First-principles data

Crystal  Symmetry  Case  observed  Method  Remark  Result
gamma-molybdenum monocarbide  P6̄m2  -0.75% (0001) biaxial strain  -  PBEsol  -  V/N 10 Å3/atom
F₅KPb₂  I4/mmm  -  -  rev-vdW-DF2  -  C33 29.66 GPa; C44 10.94 GPa; isotropic Poisson ratio (VRH) 0.248; longitudinal wave speed c_L in a polycrystal 2.847 km/s; polycrystalline shear wave velocity 1.648 km/s; θ_D from the mean sound velocity 207.8 K
MnSnSe4  P2/m  spins 90° spiral  -  LDA  -  mean density of states in a window of roughly ±0.4 eV centred on E_F 0.497 states/eV per atom; highest spin moment of any atom 2.416 Bohr magnetons
Gd2CN2O2  P-3m1  +0.75% biaxial strain in the (0001) plane  -  PBEsol  -  harmonic average of the effective mass of holes over crystal directions 2.689 m_0; highest spin moment of any atom 6.853 Bohr magnetons; strain energy per atom 0.994 meV atom⁻¹; avg. in-plane stress (+ = tension) 1.476 GPa
C6H3Cl3  C2/c  at 4 GPa  -  LDA  -  harmonic average of the effective mass of holes over crystal directions 1.418 m_0
Ba2PdS  Fd-3m  -  -  PBEsol  -  formation energy from the elements -1.2 eV/atom
AgBaCoH6  F-43m  on the lattice of NaBaCoH6  -  r2SCAN  -  computed energy gap 2.5 eV
CsEuTe₂  P6₃/mmc  +2.4% uniaxial deformation along [0001]  -  PBEsol  -  V/N 40 Å3/atom
Cr₅RbS₈  C2/m  -  volume 18.40 Å³/atom (diffraction)  PBEsol  -  V/N 18 Å3/atom
InNiPd₄  Cmmm  6 GPa  -  HSE06  -  net spin moment 0.2 Bohr magnetons per atom
Fe3Ge  Fm-3m  -  saturation moment per atom 1.323 μB (saturation magnetisation)  LDA  -  net spin moment 1.2 Bohr magnetons per atom
CaGeTe₂  P4/mmm  -  -  vdW-DF-cx  doubtful: the differences between the cells may be largely numerical noise or rounding  C44 9.64 GPa
Mg₂Pb₃S₃Se₂  Imm2  2 GPa  -  MACE-MPA-0 (machine-learned potential)  -  V/N 24 Å3/atom
FeInY  C2/m  2 GPa  -  r2SCAN  -  net spin moment 0.4 Bohr magnetons per atom
FeIn4  Im-3m  -  -  optB86b-vdW  -  bulk modulus B 64 GPa
Mo₂ReS₈Sn  Pmm2  ordered Pmm2 structure with 0% unlike-atom pairs  -  r2SCAN  -  mean density of states in a window of roughly ±0.4 eV centred on E_F 0.094 states/eV per atom
AlGa₅N₄P₂  R3  -  -  revTPSS  -  computed energy gap 0.4 eV
HfIn₄Rh₆Ti  Amm2  -2% (001) biaxial strain  -  r2SCAN  -  V/N 16 Å3/atom
Co₃IrNi₄  P4/mmm  -  -  PBEsol  -  V/N 11 Å3/atom
Cu2InSn  Amm2  -  -  PBEsol  -  V/N 17 Å3/atom
CoNi₅Pt₄  P4/mmm  -  -  LDA  -  mean density of states in a window of roughly ±0.2 eV centred on E_F 1.574 states/eV per atom; spin polarization ratio near the Fermi energy -38.79 %; G_VRH 104.6 GPa; Young's modulus E in the Hill approximation 277.1 GPa; C11 440.3 GPa; C12 170.7 GPa
SnPbSi4CGe5  R3  -  -  MGGAC  -  mean density of states in a window of roughly ±0.4 eV centred on E_F 0.068 states/eV per atom
As₄Cd₂InV  I4̄  -  -  HSE06  -  formation energy from the elements -0.1 eV/atom
fcc zirconium  -  -  Zr (Im-3m): volume 23.72 Å³/atom (diffraction)  rMS-RPBEl  -  V/N 23 Å3/atom